DFT results

MgZr3C2N2 (R-3m)
functional: DFT-r2SCAN
ΔHf: -1.26 eV/atom

hexagonal TaSi2
functional: DFT-r2SCAN
ΔHf: -0.46 eV/atom
measured: formation enthalpy = -28.5 kcal/mol (hexagonal, 298 K)

CsSnTe2 (I4/mcm)
functional: r2SCAN+rVV10
ΔHf: -0.69 eV/atom

dolomite-type BaSn(BO3)2
functional: DFT-HSE06
ΔHf: -2.48 eV/atom

MgNi4Sn (F-43m, #216)
functional: DFT-r2SCAN
ΔHf: -0.11 eV/atom

Rh5In4Al (C2/m, #12)
functional: r2SCAN+rVV10
ΔHf: -0.61 eV/atom

AgPt2Se4 (P2/m, #10)
functional: DFT-r2SCAN
ΔHf: -0.37 eV/atom

Pt2GeSi (P21/m, #11)
functional: DFT-r2SCAN
ΔHf: -0.58 eV/atom

VW2CoB3 (Cmcm)
functional: DFT-r2SCAN
ΔHf: -0.56 eV/atom

Hf2Zr2Tl3B3 (P3m1)
functional: DFT-r2SCAN
ΔHf: -0.48 eV/atom

YPt2B (P6222, #180)
functional: DFT-r2SCAN
ΔHf: -1.10 eV/atom

Y4Zr5W2C8 (P2/m, #10)
functional: DFT-r2SCAN
ΔHf: -0.68 eV/atom

YSn4 (I4/m, #87)
functional: DFT-r2SCAN
ΔHf: -0.27 eV/atom

M'-YTaO4 (P2/c)
functional: DFT-r2SCAN
ΔHf: -3.56 eV/atom
measured: formation enthalpy = -2067 kJ/mol (M' monoclinic, powder, 298 K, oxide melt solution calorimetry with literature oxide enthalpies)

Hf12Os9Au5 (Cmmm)
functional: DFT-r2SCAN
ΔHf: -0.65 eV/atom

Ti5Hg3B4CN (P3m1)
functional: DFT-r2SCAN
ΔHf: -0.92 eV/atom